Calculated properties

Ba3CaTe4 [Cmmm], +1% biaxial strain in the (001) plane by PBEsol (remark: without LO-TO splitting) -> highest optical phonon frequency at Γ 154 cm⁻¹
GeS2 [I-42d], +1.2% biaxial strain in the (110) plane by MACE-MPA-0 (machine-learned potential) (remark: without LO-TO splitting) -> highest optical phonon frequency at Γ 349 cm⁻¹
TiSnO [P3m1], on the lattice of HfSnO by rVV10 (remark: without LO-TO splitting) -> highest optical phonon frequency at Γ 344 cm⁻¹
MgTa₂Sn [No. 123] by optB86b-vdW (remark: without LO-TO splitting) -> highest optical phonon frequency at Γ 302 cm⁻¹
BeO₂ [No. 205] by r²SCAN+D3(BJ)-ATM (remark: without LO-TO splitting) -> highest optical phonon frequency at Γ 963 cm⁻¹
Ni2In-type MnCoGe by HSEsol (remark: without LO-TO splitting) -> highest optical phonon frequency at Γ 294 cm⁻¹
omega-Ta [P6/mmm] by EAM (force field) (remark: without LO-TO splitting) -> highest optical phonon frequency at Γ 144 cm⁻¹
rock-salt GaTe [Fm-3m], +1.5% biaxial strain in the (001) plane by HSE06 (remark: without LO-TO splitting) -> highest optical phonon frequency at Γ 117 cm⁻¹ [observed: unstrained GaTe (monoclinic layered, C2/m): highest zone-centre phonon = 280 cm⁻¹ (300 K, Raman spectroscopy)]
W₅Ag [No. 65], +2% (001) biaxial strain, out-of-plane dimension fixed by PBEsol (remark: without LO-TO splitting) -> highest optical phonon frequency at Γ 191 cm⁻¹
PtSn₂Se₆ [No. 148] by HSE06+D3(BJ) (remark: without LO-TO splitting) -> highest optical phonon frequency at Γ 249 cm⁻¹
ordered Ge₀.₅Sn₀.₅TaC [No. 119] by PBEsol (remark: without LO-TO splitting) -> highest optical phonon frequency at Γ 658 cm⁻¹
AlSb, -3.6% (001) biaxial strain, out-of-plane dimension fixed by HSE06 (remark: without LO-TO splitting) -> highest optical phonon frequency at Γ 350 cm⁻¹ [observed: unstrained AlSb (F-43m): highest zone-centre phonon = 319 cm⁻¹ (infrared reststrahlen reflectivity)]
Cs₂MgPbSe₄ [No. 121] by r²SCAN (remark: without LO-TO splitting) -> highest optical phonon frequency at Γ 270 cm⁻¹
WO₃ [No. 221], (111) plane strained biaxially by +3.6% by PBEsol+SOC (remark: without LO-TO splitting) -> highest optical phonon frequency at Γ 566 cm⁻¹
SOCl₂ [No. 11] by MACE-MPA-0+D3(BJ) (machine-learned potential) (remark: doubtful: it relaxed to a cell whose proportions differ from the given one's by over 8%; without LO-TO splitting) -> highest optical phonon frequency at Γ 1160 cm⁻¹
MgAu₂Al [No. 194] by PBEsol (remark: without LO-TO splitting) -> highest optical phonon frequency at Γ 288 cm⁻¹
Ti₂Cu₂C [No. 166] by MACE-MPA-0 (machine-learned potential) (remark: without LO-TO splitting) -> highest optical phonon frequency at Γ 508 cm⁻¹
GeSiC [No. 44] by GFN1-xTB (tight binding) (remark: without LO-TO splitting) -> highest optical phonon frequency at Γ 565 cm⁻¹
Pd4InGaAl4 [C2/m], at 6 GPa by MACE-MPA-0 (machine-learned potential) (remark: without LO-TO splitting) -> highest optical phonon frequency at Γ 340 cm⁻¹
HfNb₂Mo [No. 123] by PBEsol (remark: without LO-TO splitting) -> highest optical phonon frequency at Γ 230 cm⁻¹
WPt₅ [No. 155] by SevenNet-0 (machine-learned potential) (remark: without LO-TO splitting) -> highest optical phonon frequency at Γ 121 cm⁻¹
KGaO₂ [No. 194] by MACE-MPA-0 (machine-learned potential) (remark: without LO-TO splitting) -> highest optical phonon frequency at Γ 555 cm⁻¹
Cu₄AlSn [No. 216] by PET-MAD-S 1.6 (machine-learned potential) (remark: without LO-TO splitting) -> highest optical phonon frequency at Γ 325 cm⁻¹
Lu₂Si₂O₇ [No. 227] by r²SCAN (remark: without LO-TO splitting) -> highest optical phonon frequency at Γ 808 cm⁻¹
VP₂ [No. 12], +0.8% axial strain in the [001] direction by r²SCAN (remark: without LO-TO splitting) -> highest optical phonon frequency at Γ 443 cm⁻¹
V₅Pd [No. 65] by PET-MAD-S 1.6 (machine-learned potential) (remark: without LO-TO splitting) -> highest optical phonon frequency at Γ 269 cm⁻¹
ordered In₀.₂₅Ga₀.₇₅As [No. 25] by HSE06 (remark: without LO-TO splitting) -> highest optical phonon frequency at Γ 267 cm⁻¹
CsGaS₂ [No. 5] by r²SCAN (remark: without LO-TO splitting) -> highest optical phonon frequency at Γ 395 cm⁻¹
Cs2YbCl4 [I4/mmm], at 3 GPa by N12 (remark: without LO-TO splitting) -> highest optical phonon frequency at Γ 304 cm⁻¹
Cl₃F [No. 36], at a pressure of 6 GPa by HSE06+D3 (remark: without LO-TO splitting) -> highest optical phonon frequency at Γ 616 cm⁻¹
rhombohedral graphite (C) [No. 166], applied [11̄00]–[112̄0] shear of +3.38% by BEEF-vdW (remark: without LO-TO splitting) -> highest optical phonon frequency at Γ 1584 cm⁻¹ [observed: unstrained C (diamond, Fd-3m): highest zone-centre phonon = 1332 cm⁻¹ (single crystal, Raman)]
Zn₃Ga₂ [No. 164] by HISS+SOC (remark: without LO-TO splitting) -> highest optical phonon frequency at Γ 181 cm⁻¹